DFT results

1. monoclinic TiHf2Te6 (space group C2/m): r2SCAN+D3(BJ) formation energy per atom -0.91 eV per atom
2. Pt6InGe (space group Fmmm): BEEF-vdW formation energy per atom -0.16 eV per atom
3. rhombohedral Al13P2 (space group R-3m): DFT (PBEsol) formation energy per atom 0.22 eV per atom
4. cubic PdZr3 (space group Pm-3n): TM formation energy per atom -0.27 eV per atom
5. trigonal ZnYKCl6 (space group P312): PET-OMat-S (machine-learned potential) formation energy per atom -2.03 eV per atom
6. monoclinic Ag2Ba3Sb4 (space group C2/m): DFT (PBEsol) formation energy per atom -0.73 eV per atom
7. trigonal Zr3Sc2N4 (space group P-3m1): DFT (PBEsol) formation energy per atom -1.83 eV per atom
8. monoclinic PtSn2TiS8 (space group Cm): PET-OMat-S (machine-learned potential) (remark: doubtful: it includes the strain energy of another functional's geometry) formation energy per atom -0.58 eV per atom
9. rhombohedral Fe4C3O (space group R-3m): r2SCAN meta-GGA formation energy per atom 0.21 eV per atom
10. trigonal Zn2Cu2Mg3P4 (space group P-3m1): DFT (PBEsol) formation energy per atom -0.40 eV per atom
11. TaSe2 (space group P21/c): r2SCAN meta-GGA formation energy per atom -0.75 eV per atom
12. tetragonal AlCa2NaSe4 (space group I-42m): WC (remark: doubtful: it includes the strain energy of another functional's geometry) formation energy per atom -1.37 eV per atom
13. orthorhombic Cd4BeSe3Te2 (space group Imm2): DFT (PBEsol) formation energy per atom -0.45 eV per atom
14. monoclinic ordered Ga0.5In1.5NSb (space group Pm): OFR2 (remark: doubtful: it includes the strain energy of another functional's geometry) formation energy per atom -0.05 eV per atom
15. trigonal TaHf3P4 (space group P3m1): DFT (PBEsol) formation energy per atom -1.21 eV per atom
16. orthorhombic Sn2CoMg (space group Cmcm): vdW-DF2 formation energy per atom 0.08 eV per atom
17. K2MgCoH6 (space group P-3m1): DFT-LDA (remark: doubtful: it includes the strain energy of another functional's geometry) formation energy per atom -0.37 eV per atom
18. tetragonal Pt2NbIn (space group P4/mmm): PET-OMAD-S (machine-learned potential) formation energy per atom -0.50 eV per atom
19. cubic AuCo7 (space group Fm-3m): DFT-LDA formation energy per atom 0.16 eV per atom
20. tetragonal InCuPd2 (space group P4/mmm): MS1 formation energy per atom -0.42 eV per atom
21. monoclinic Bi3SbS3 (space group P21/m): HSE06 hybrid DFT formation energy per atom -0.17 eV per atom
22. Pt2NiGe3 (space group R3m): r2SCAN+rVV10 formation energy per atom -0.23 eV per atom
23. rhombohedral TaSm6O12 (space group R-3): r2SCAN meta-GGA formation energy per atom -3.46 eV per atom
24. AlB2-type ScB2: revTPSS formation energy per atom -0.89 eV per atom [experiment: formation enthalpy = -63.3 kcal/mol (298 K)]
25. orthorhombic In2Ni5 (space group Cccm): WC (remark: doubtful: it includes the strain energy of another functional's geometry) formation energy per atom -0.07 eV per atom
26. tetragonal Tl2Fe (space group I41/amd): optB88-vdW (remark: doubtful: it includes the strain energy of another functional's geometry) formation energy per atom 0.63 eV per atom
27. hexagonal In3Cu2Ti3 (space group P-62m): DFT-LDA (remark: doubtful: it includes the strain energy of another functional's geometry) formation energy per atom -0.20 eV per atom
28. Mn2MoS2Se4 (space group P3m1): r2SCAN+rVV10 formation energy per atom -0.65 eV per atom
29. monoclinic ZnCd2O2Cl2 (space group C2/m): SevenNet-l3i5 (machine-learned potential) formation energy per atom -1.09 eV per atom
30. SrPbO3 (space group Imma): DFT (PBEsol) formation energy per atom -1.81 eV per atom [experiment: SrPbO3 (Pnma): formation enthalpy = -949.4 kJ/mol, or -1.968 eV/atom (powder, 298.15 K, isoperibol solution calorimetry in 6M HCl)]
31. orthorhombic Fe3Re5 (space group Cmmm): DFT-LDA formation energy per atom 0.00 eV per atom
32. tetragonal AlAg3Mn2 (space group P4mm): DFT (PBEsol) formation energy per atom 0.15 eV per atom